Sr2Pb2ZrSnTi2O12 in No. 107
functional: r2SCAN
remark: doubtful: it includes the strain energy of another functional's geometry
energy of mixing from SrPbZrTiO6 and SrPbSnTiO6 in the P4mm structure: -5.470 meV/atom

zinc-blende SiGe in F-43m
functional: PBE
computed band gap: 0.60 eV
experiment: Si0.5Ge0.5 (alloy, amorphous): optical gap 1.43 eV (film, hydrogenated a-Si,Ge:H, about 50 at.% Ge, magnetron sputtered, Tauc plot)

Mg6Te5Se in No. 157
functional: r²SCAN+D3(BJ)
formation energy: -1.10 eV/atom

rutile titania, (110) surface, 13.0 Å film
functional: PBEsol
ionization potential: 7.42 eV
experiment: ionisation energy 8.2 eV ((110) face)

Cs2NaScF6 in No. 225, (110) surface, 9.1 Å film
functional: PBE
electron affinity: 1.13 eV

Mo2S2SeTe in No. 156, Sb substituting for Se, 1 in 4
functional: r²SCAN+D3(BJ)
lattice constant a: 3.310 Å
lattice constant c: 12.91 Å
mean distance from the doped site to its 3 nearest neighbours: 2.743 Å
change in volume per atom: 0.886 %

LaNi2Ge2 in No. 139, (100) surface, 4.2 Å film
functional: LDA
remark: doubtful
density of states within about 0.2 eV of the Fermi level: 0.875 states/eV per atom

Mg2SnSiN4 in I-4
functional: HSE06
computed band gap: 3.43 eV

TaMoN2 in No. 164, vanadium substituting for Mo (site 1 of 2), 1 in 8
functional: vdW-DF-cx
remark: doubtful: it includes the strain energy of another functional's geometry
substitution energy: -1.17 eV

FeB-type HfSi in Pnma
functional: MACE-MPA-0 (machine-learned potential)
volume: 17.0 Å³/atom
experiment: volume 16.97 Å³/atom (diffraction)

NbW2MoSe8 in No. 187, neutral Mo on the W site, 36-atom cell, from the pure elements
functional: r²SCAN+D3(BJ)
formation energy: -0.44 eV

AgCuAl2 in No. 160, (11-20) surface, 5.8 Å film
functional: PBEsol
work function: 4.11 eV

ordered Cd0.25Hg0.75Te in No. 215, Li substituting for Cd, 1 in 4
functional: PBE
computed gap between filled and empty levels: 0.000 eV

Ga5P2As2Sb in No. 160, (11-20) surface, 4.1 Å film
functional: LDA
remark: doubtful: it includes the strain energy of another functional's geometry
surface energy: 0.63 J/m2

FeNi2 in No. 139, (001) surface, 10.6 Å film
functional: PBE
work function: 4.52 eV

hafnium monocarbide, (001)-oriented film, about 12 Å thick, with Zr for the outermost Hf
functional: r2SCAN
work function: 3.84 eV

HfNbNO3 in No. 4, (100) surface, 9.9 Å film
functional: PBEsol
computed smallest direct gap: 2.568 eV

In4NPAs2 in No. 160, (11-20) surface, 4.1 Å film
functional: PBEsol
computed band gap: 1.55 eV

Al2NP in No. 31
functional: PBEsol
volume: 14.6 Å³/atom

Fe2Ni3 in C2/m
functional: PBEsol
density of states within about 0.2 eV of the Fermi level: 0.927 states/eV per atom
spin polarisation near the Fermi level: -63.84 %
largest spin moment on one atom: 2.575 μB

Si4N4SO in No. 8, neutral vacant Si site (4-fold site), 30-atom cell
functional: PBE
remark: doubtful: the moment doesn't fit the electron count, so bands are partly filled on this k-mesh
net spin moment of the cell: 2.866 μB
largest spin moment on one atom: 0.509 μB

chromium(III) bromide in No. 148, two-dimensional crystal, 1 layer
functional: LDA
largest spin moment on one atom: 3.228 μB

Nb2O5 in Pmmn, (010) surface, 6.4 Å film
functional: BLYP
ionization potential: 5.64 eV
experiment: Nb2O5 (phase not stated): ionisation energy 7.79 eV

CoNiAl2 in P21, (100) surface, 9.2 Å film
functional: PBE
mean distance to the nearest neighbour: 2.398 Å
distance between the film's outermost nuclei: 7.652 Å
shortest distance between two atoms: 2.351 Å

MgZnSiO4 in No. 24, Al substituting for Zn, 1 in 4
functional: PET-OMat-S (machine-learned potential)
substitution energy: -1.38 eV

In2Ga3AlSb3As3 in No. 8
functional: r2SCAN
formation energy: -0.31 eV/atom

Ga3Sc2AlN6 in No. 157
functional: HSEsol
computed band gap: 3.76 eV

SnGeSeTe in No. 6, two-dimensional crystal, 1 layer
functional: HSE06@PBE
remark: doubtful
electron affinity: 3.11 eV

zinc-blende GeC in F-43m
functional: LDA
volume: 11.7 Å³/atom

MoFeB in P-62m
functional: MACE-MPA-0 (machine-learned potential)
formation energy: -0.34 eV/atom

GaBAl2As2Sb2 in No. 8, (010) surface, 10.0 Å film
functional: LDA
computed smallest direct gap: 0.823 eV

akimotoite (magnesium metasilicate) in No. 148
functional: PBE
formation energy: -2.65 eV/atom
experiment: formation enthalpy -1490 kJ/mol (ilmenite, 298 K)